Task: estimate the r²SCAN result for W3Si (P4/nmm).
Answer: mean atomic volume 14.9 Å³/atom

Task: estimate the HSE06+D3 result for SiAsS (P2221).
Answer: mean atomic volume 21.5 Å³/atom

Q: What does PBEsol give for Ti9Nb3Sn3C8As3 (Pm)?
A: The mean atomic volume is 13.8 Å³/atom.

Task: estimate the r²SCAN result for MgCu2Be3 (P6/mmm).
Answer: mean atomic volume 11.3 Å³/atom

Q: What does r²SCAN give for MoIrB (Pnma)?
A: The mean atomic volume is 11.9 Å³/atom.

Q: What does r²SCAN give for Na2LaAcO2N2H2 (C2/m)?
A: The mean atomic volume is 14.7 Å³/atom.

Q: What does r²SCAN give for CaCrB4 (Cmmm)?
A: The mean atomic volume is 10.0 Å³/atom.

Task: estimate the r²SCAN result for BaO (baria) (I41md).
Answer: mean atomic volume 20.3 Å³/atom

Q: What does r2SCAN+U+rVV10 give for Cu3O2(O2) (P-1)?
A: The mean atomic volume is 9.7 Å³/atom.

Q: What does r²SCAN give for CaY7Ag2GeSi6As3 (R3m)?
A: The mean atomic volume is 22.2 Å³/atom.

Q: What does r2SCAN+U give for Co2V2O7 (cobalt(II) pyrovanadate) (P21/c)?
A: The mean atomic volume is 11.7 Å³/atom.
In experiments on it, the volume is 11.71 Å³/atom (diffraction).

Task: estimate the r²SCAN result for Ti7Ta5Pd16 (P4/mmm).
Answer: mean atomic volume 15.7 Å³/atom